Calculated properties

1. In₂GaSb₃(100) in Imm2, 6.8-Å-thick slab: DFT-PBEsol VBM depth below vacuum 4.61 eV
2. WS₃ in P4/ncc, two-dimensional structure, 2 layers thick: DFT-PBE VBM depth below vacuum 5.84 eV
3. Bi₅SbTe₅Se in P3m1: PBE+D3(BJ) mixing enthalpy with respect to P3m1 Bi₆Te₅Se and P3m1 Sb₆Te₅Se 6.771 meV atom⁻¹
4. Cd2AsPSe6 in R3: optB88-vdW theoretical electronic band gap 0.83 eV
5. Ga₃As₂Sb(100) in Imm2, 8.3-Å-thick slab: DFT-PBEsol surface energy per unit area 0.61 J m-2
6. Li₂CuAlAs₂(112̄0) in R3m, 8.3-Å-thick slab: PW91 VBM depth below vacuum 3.91 eV
7. InGaS₃(112̄0) in R3c, 9.5-Å-thick slab: r2SCAN+D3(BJ)-ATM E_vac − E_CBM 5.28 eV
8. Ge2SiC3 in Cm, (010) surface, 8.0 Å film: MACE-MPA-0 (machine-learned potential) surface energy per unit area 0.92 J m-2
9. MgO(100) in P4₂/mnm, 5.6-Å-thick slab: DFT-PBE average nearest-neighbor distance ⟨dNN⟩ 1.880 angstrom, extent of the slab's atomic coordinates along the surface normal 2.309 angstrom, separation of the closest pair of atoms 1.880 angstrom
10. BaIr₂P₂(101) in I4/mmm, 11.3-Å-thick slab: DFT-PBEsol surface energy per unit area 1.11 J m-2
11. ε-FeSi(001) in P2₁3, 8.9-Å-thick slab: MACE-MPA-0 (machine-learned potential) surface energy per unit area 2.09 J m-2
12. zinc-blende AlAs: DFT (LDA) average volume per atom 22.6 Å^3/atom; vs expt.: volume 22.67 Å³/atom (diffraction)
13. WC-type NbN(112̄0), 4.4-Å-thick slab: DFT-PBE DOS near EF (about ±0.2 eV) 0.905 states/eV per atom
14. Bi4Se3SI4 in Pm: HSE06+D3(BJ) theoretical electronic band gap 2.26 eV
15. InAlO₃ in R3c: MACE-MPA-0+D3(BJ) (machine-learned potential) bulk modulus K 173 GPa
16. Sr₂ZrTiO₆ in Fm3̄m: GW (G₀W₀@PBE) theoretical electronic band gap 4.10 eV